Simulation summary

PBEsol run on YMn2Si2 (I4/mmm), on the lattice of ScMn2Si2 finished: density of states within about 0.2 eV of the Fermi level = 0.507 states/eV per atom, spin polarisation near the Fermi level = 18.45 %, largest spin moment on one atom = 1.590 μB [lab value: unstrained YMn2Si2 (I4/mmm): ordered moment 2.4 μB (for Mn, 80 K, neutron powder diffraction)]
r2SCAN run on Hg2Cd2Mg2Te5S (C2) finished: bulk modulus = 42 GPa